Computed values

When a (11-20)-oriented surface of hexagonal CdS (6.3 Å film) is calculated with PBEsol, the VBM depth below vacuum is 6.13 eV. When CdS (P63mc) is measured, the ionisation energy is 7.26 eV (photoemission).
We ran optB88-vdW on a neutral Te vacancy (site 1 of 4) in MoSeTe in P3m1 (36-atom cell, from the pure elements) (remark: doubtful: it includes the strain energy of another functional's geometry) and found that its defect formation enthalpy ΔH_f is 2.13 eV.
We ran PET-OMat-S (machine-learned potential) on the (010) surface of ScVSi2 in Pmc21 (15.1 Å film) and found that its surface energy σ is 1.60 J/m2.
When Cd1 Cl2 in R-3m is calculated with PBE+D3(BJ), the formation energy is -1.18 eV/atom. Experiment gives Cd1 Cl2 (R-3m) a formation enthalpy of -391.5 kJ/mol (C19, 298.15 K).
We ran r2SCAN on the point defect In_Mo (site 2 of 2) in Mo1 N2 Ti1 in P3m1 (1 in 8) and found that its density of states N(E) averaged over approximately E_F ± 0.4 eV is 0.504 states/eV per atom.
When a neutral Sn vacancy (4-fold site) in ZrTiPt2Sn2 in R3m (24-atom cell, from the pure elements) is calculated with PBEsol (remark: doubtful: it includes the strain energy of another functional's geometry), the defect formation enthalpy ΔH_f is 4.46 eV.
We ran PBEsol on the point defect V_Ga^{0} in CuAu-ordered In0.5Ga0.5P in P-4m2 (32-atom cell, from the pure elements) (remark: doubtful: it includes the strain energy of another functional's geometry) and found that its defect formation enthalpy ΔH_f is 4.43 eV.
We ran LDA on the point defect P_S^{0} in B1 P1 S4 in I222 (under +2.4% of biaxial strain in the (001) plane, 36-atom cell) and found that its total magnetization of the cell is 1 Bohr magnetons and its maximum atom-resolved spin moment is 0.698 Bohr magnetons.